[PBE] Ta3S4 in C2/m: cell volume per atom = 17.5 A^3/atom
[rev-vdW-DF2] NbSSe in P63mc: cell volume per atom = 20.6 A^3/atom
[PBE] vacancy-ordered double perovskite Cs₂SnI₆: cell volume per atom = 48.6 A^3/atom; vs observed: volume = 43.67 Å³/atom (293 K, diffraction)
[PET-MAD-S 1.6 (machine-learned potential)] rock-salt InSe: cell volume per atom = 25.2 A^3/atom
[SevenNet-l3i5 (machine-learned potential)] tetragonal MgZnO₂ in P4/mmm: cell volume per atom = 9.9 A^3/atom
[PET-MAD-S 1.6 (machine-learned potential)] cubic Ba₂ZrTiO₆ in Fm3̄m: cell volume per atom = 13.7 A^3/atom
[r2SCAN] Sr2Pd2In in C2/c: cell volume per atom = 25.8 A^3/atom; vs observed: volume = 25.54 Å³/atom (diffraction)
[MACE-MPA-0 (machine-learned potential)] rhombohedral Rb₂Sn₂O₃ in R3̄m: cell volume per atom = 25.4 A^3/atom; vs observed: volume = 23.07 Å³/atom (diffraction)
[PBE] trigonal MgSn₂Zn₃S₃Se₃ in P31m: cell volume per atom = 26.1 A^3/atom
[PBEsol] rhombohedral PbSiGe₂ in R3m: cell volume per atom = 26.0 A^3/atom
[PBE] monoclinic Ga₂O₃: cell volume per atom = 11.0 A^3/atom; vs observed: volume = 10.44 Å³/atom (273 K, diffraction)
[PBE+U+D3(BJ)-ATM] tetragonal Hf₂SnSiO₈ in I4̄m2: cell volume per atom = 12.1 A^3/atom
[PET-OMat-S+D3(BJ) (machine-learned potential)] LaN in Fm-3m: cell volume per atom = 18.2 A^3/atom; vs observed: volume = 18.50 Å³/atom (diffraction)
[PBE] MgCdZn2O4 in Cm: cell volume per atom = 13.4 A^3/atom
[PBEsol] orthorhombic ZrTiO₄ in Pmma: cell volume per atom = 12.7 A^3/atom
[PBEsol] shandite-type Ni₃Sn₂S₂: cell volume per atom = 15.8 A^3/atom; vs observed: volume = 16.25 Å³/atom (diffraction)
[PBE] rhombohedral In₂PSb in R3m: cell volume per atom = 31.2 A^3/atom
[PBE] bronze-phase TiO₂: cell volume per atom = 12.2 A^3/atom; vs observed: TiO2 (P42/mnm): volume = 10.39 Å³/atom (300 K, diffraction)
[PET-OMat-S (machine-learned potential)] trigonal Hg₈Se₃STe₄ in P3m1: cell volume per atom = 33.4 A^3/atom
[PET-OMat-S (machine-learned potential)] SnGe2Si7C2 in Cm: cell volume per atom = 18.0 A^3/atom
[PBE] WPb2 in P6222: cell volume per atom = 22.8 A^3/atom
[Stillinger-Weber (force field)] cinnabar CdTe in P3₁21: cell volume per atom = 32.5 A^3/atom; vs observed: CdTe (F-43m): volume = 34.01 Å³/atom (diffraction)
[PBE] monoclinic TaNbAs₂P₂ in Cm: cell volume per atom = 17.3 A^3/atom
[rSCAN] TaNbN2 in Pc: cell volume per atom = 10.9 A^3/atom
[PBE+D3(BJ)] monoclinic TiMo₃Te₈ in Pm: cell volume per atom = 24.1 A^3/atom
[PET-OMat-S (machine-learned potential)] tetragonal CoPdGe in P4/nmm: cell volume per atom = 13.9 A^3/atom
[PBE] orthorhombic Pb₄SnSeS₄ in Imm2: cell volume per atom = 27.2 A^3/atom
[PBE] tetragonal Cd₂ZnTe₃ in I4̄m2: cell volume per atom = 33.6 A^3/atom
[PET-OMAD-S (machine-learned potential)] trigonal InGaAs₂ in P3m1: cell volume per atom = 25.5 A^3/atom
[PBEsol] beta-tin-type InSb in I-4m2: cell volume per atom = 26.8 A^3/atom; vs observed: InSb (F-43m): volume = 34.12 Å³/atom (diffraction)
[MACE-MPA-0+D3(BJ) (machine-learned potential)] trigonal CrI₃ in P3₁12: cell volume per atom = 33.2 A^3/atom
[PBE] hexagonal CaPd₅ in P6/mmm: cell volume per atom = 18.4 A^3/atom; vs observed: volume = 16.15 Å³/atom (diffraction)